First-principles data

## BeMg₂SeTe₂ [Imm2], +2.4% biaxial strain in the (010) plane
HSEsol results
calculated band gap: 2.57 eV

## GeBiSbTe₄ [Cm]
rev-vdW-DF2 results
calculated band gap: 0.29 eV
expt.: GeBiSbTe4 (trigonal, R-3m): band gap = 0.2 eV

## NaLaSn₂O₆ [P4/mmm]
DFT (LDA) results
calculated band gap: 1.59 eV

## ordered SnSe₀.₇₅Te₀.₂₅, ultrathin sheet, +1.5% biaxial strain in its plane
GW (G₀W₀@r2SCAN) results
calculated band gap: 2.25 eV

## Ag₃PO₄ (silver phosphate) [P-43m]
vdW-DF2 results
calculated band gap: 0.00 eV

## CaAgBi [P-6m2], on the lattice of CaAgSb
hybrid DFT (HSE06) results
calculated band gap: 0.00 eV

## ordered GeS₀.₇₅Te₀.₂₅ [Amm2]
hybrid DFT (HSE06) results
calculated band gap: 0.48 eV

## Sn2Zr2O [P4/mmm]
hybrid DFT (HSE06) results
calculated band gap: 0.00 eV

## Ca₂Ga₂O₅ [Ima2], +2% biaxial strain in the (001) plane, other dimensions held
evGW0@r2SCAN results
calculated band gap: 4.05 eV

## Zr₄N₄AtI₃ [Pmm2]
HSE06+D3(BJ) results
calculated band gap: 1.96 eV

## Ta₂Mo₂S₇Te [P3m1], -1% uniaxial strain along [1-100]
HSE06+D3(BJ) results
calculated band gap: 0.00 eV

## Ba2In2O5 [Ima2], -2% uniaxial strain along [010]
DFT (LDA) results
calculated band gap: 0.89 eV
expt.: Ba2In2O5 (Ima2): optical gap = 2.94 eV (at an unstated temperature, by diffuse reflectance spectroscopy, on a polycrystal)